First-principles data

| Crystal | Symmetry | Case | Method | Remark | Result | observed |
|---|---|---|---|---|---|---|
| GeSb2Se4 | R3m | - | AM05 | doubtful: it includes the strain energy of another functional's geometry | ΔHf -0.27 eV atom⁻¹ | - |
| Li2Ga | Cmcm | - | PBEsol+D3(BJ) | - | near-Fermi-level density of states (DOS, window half-width ≈ 0.2 eV) 0.233 states/eV per atom | - |
| LaLuN2 | P4/mmm | (110) surface, 12.4 Å film | GGA-PBE | doubtful: the k-points may have missed a band edge, or a crossing of bands | CBM depth below vacuum 2.46 eV | - |
| titanium dioxide | Imma | N-on-O substitution (site 1 of 2), 12.5% N doping, +3% biaxial strain in the (100) plane | HSE03 | doubtful | computed maximum bandgap in the neighbourhood of the Fermi energy 1.498 eV | TiO2 (TiO2(B)): band gap = 3.0 eV (n-type) |
| L10 AuAg | - | - | EAM (force field) | - | volume per atom 16.8 A^3/atom | - |
| TiNb2CN2 | P-3m1 | - | GGA-PBE | - | ΔHf -1.13 eV atom⁻¹ | - |
| WMoAl10 | P312 | Zn-on-Al substitution (site 4 of 5), 1 in every 30 substituted | GGA-PBEsol | - | substitution energy E_sub 0.46 eV | - |
| magnesium sulfide | P3m1 | neutral Mg monovacancy (site 6 of 8), supercell size: 64 atoms | optB86b-vdW | - | total magnetization of the cell 2 μ_B; max. atomic spin moment ms 0.349 μ_B | - |
| B12GeC2 | Cm | - | GGA-PBEsol | - | volume per atom 8.0 A^3/atom | - |
| Fe2TeSe3 | Pm | - | r²SCAN | - | ΔHf -0.21 eV atom⁻¹ | - |
| MgCdZn2S4 | Amm2 | - | GGA-PBEsol | - | cell length a 3.905 Å; unit cell dimension b 7.794 Å; c-axis length 11.20 Å | - |
| Pd2SbHg | Fm-3m | - | LDA | - | cell length a 6.525 Å | - |
| TiSiO4 | F-43m | - | r2SCAN+D3(BJ)-ATM | doubtful | harmonic mean of the directional hole effective masses 1.651 mₑ | - |
| TiTaGe2Si2 | F222 | (110) surface, 8.4 Å film | vdW-DF | doubtful: it includes the strain energy of another functional's geometry | surface energy γ 1.77 J/m^2 | - |
| Mn3MgC | Pm-3m | - | GGA-PBEsol | - | near-Fermi-level density of states (DOS, window half-width ≈ 0.4 eV) 0.912 states/eV per atom; spin polarisation of the electronic states near the Fermi level -25.44 %; elastic constant C11 230.9 GPa; elastic constant C44 60.45 GPa; max. atomic spin moment ms 1.845 μ_B | - |
| InGaAsSb | P3m1 | (11-20) facet, 10.7 Å thin film | B3LYP | - | computed band-gap energy 1.67 eV | - |
| hexagonal close-packed aluminum | - | Bi at a substitutional site, 1 in every 48 substituted | GGA-PBE | doubtful | near-Fermi-level density of states (DOS, window half-width ≈ 0.4 eV) 0.383 states/eV per atom | - |
| BaSiN2 | Cmce | (001) facet, 11.5 Å thin film | HSE06@PBE | - | computed band-gap energy 2.95 eV | bulk BaSiN2 (Cmce): band gap = 4.1 eV (powder, diffuse reflectance) |
| Sr3Ca2O5 | C2/m | - | rigid-ion Morse (force field) | without LO-TO splitting | highest optical phonon frequency at Γ 499 1/cm | - |
| Ge4Si3C | R3m | - | r²SCAN | - | cell length a 3.759 Å; c-axis length 37.16 Å | - |
| B1 hafnium carbide | - | (001) facet, 9.3 Å thin film | WC+SOC | - | work function Φ 4.02 eV | HfC (Fm-3m): work function = 3.3 eV (approximate value) |
| HfTiN | Cmmm | (010) surface, 15.0 Å film | MACE-MPA-0 (machine-learned potential) | - | surface energy γ 2.33 J/m^2 | - |
| Al3GaP2As2 | Pm | - | GFN1-xTB (tight binding) | - | polycrystalline shear wave velocity 3.136 km/s; θD from elastic constants 372.3 K | - |
| SnSSe | Cm | two-dimensional structure, 2-layer | PET-MAD-S 1.6+D3(BJ) (machine-learned potential) | - | energy of cleavage 0.30 J/m^2 | - |